At the PBEsol level, monoclinic Ge2O8SiZr in Pm shows an average volume per atom of 9.8 Å³ per atom. According to SevenNet-0 (machine-learned potential), stishovite (SiO2) in P42/mnm has an average volume per atom of 8.0 Å³ per atom. Experiment gives it a volume of 7.75 Å³/atom (diffraction). According to PBE, orthorhombic C2NZr3 in Immm has an average volume per atom of 12.8 Å³ per atom. At the PBEsol level, Al3GaO6 in R-3 shows an average volume per atom of 8.9 Å³ per atom. According to PBEsol, hexagonal B8Nb3Zr in P6/mmm has an average volume per atom of 9.3 Å³ per atom. At the RPBE level, rock-salt ScN in Fm-3m shows an average volume per atom of 11.8 Å³ per atom. Experiment gives it a volume of 11.46 Å³/atom (diffraction). At the PBE level, WAl5 in P6322 shows an average volume per atom of 15.5 Å³ per atom. At the PBEsol level, monoclinic AgLiLu2S4 in Pm shows an average volume per atom of 20.9 Å³ per atom.